Simulation summary

Cs2TeCl4I2 [I4/m] by LAK → harmonic average of the effective mass of holes over crystal directions 1.901 mₑ
Y-Pd-Al compound YPd2Al3 [P6/mmm] by DFT (PBEsol) → bulk modulus B 124 GPa
1T-PtS2 [P-3m1], +2.25% shear strain between [1-100] and [0001] by M05-2X → theoretical Eg 3.16 eV; vs measured: unstrained PtS2 (P-3m1): band gap = 0.95 eV
gallium aluminum nitride (Ga3Al2N5) [I-4m2], under 2 GPa pressure by hybrid DFT (HSE06) → theoretical minimum direct band gap 3.879 eV; vs measured: Al0.4Ga0.6N (alloy, wurtzite, P63mc): band gap = 4.22 eV (film, 295 K, optical transmission)
SnSi2 [I-4m2] by LMBJ → theoretical Eg 0.79 eV
Zr-Rh compound ZrRh [Pnma], fixed ZrAl cell by HSE12s → electronic density of states near the Fermi level (within about 0.2 eV) 0.468 states/eV per atom
Cd7Se4Te3 [R3m] by DFT (PBEsol) → mean atomic volume 24.3 A^3/atom
magnesium yttrium oxide (MgY3O) [Pm-3m] by hybrid DFT (HSE06) → mean atomic volume 22.5 A^3/atom
Sc-Au-In compound ScAu4In [Cmmm] by PET-OMat-S (machine-learned potential) (remark: without LO-TO splitting) → ω_max(Γ) 204 cm-1
strontium chromium niobium oxide (Sr2CrNbO6) [C2/m], under 2 GPa pressure by DFT (PBEsol) (remark: not the ground state) → lowest Γ-point phonon frequency excluding acoustic modes (imaginary reported as negative) 43.15 cm-1
BaSiF6 [R-3m] by DFT (PBEsol) → theoretical minimum direct band gap 7.640 eV
nickel platinum silicide (NiPt3Si8) [Pm-3m] by hybrid DFT (HSE06) → theoretical Eg 0.00 eV
magnesium iridium nickel carbide (MgIrNi2C) [P4/mmm] by PET-OMat-S (machine-learned potential) (remark: without LO-TO splitting) → ω_max(Γ) 626 cm-1
rubidium potassium thallium iodide (RbK3Tl2I6) [C2] by DFT (r2SCAN) → ω_max(Γ) of the simulation cell 117.2 cm-1, mixing energy relative to K2TlI3 and Rb2TlI3 in the Immm structure 0.830 meV atom⁻¹
zirconium rhenium sulfide (ZrReS4) [Cm] by rVV10 → bulk modulus B 50 GPa
Ga7Sb5As2 [R3m] by hybrid DFT (HSE06) → theoretical Eg 0.18 eV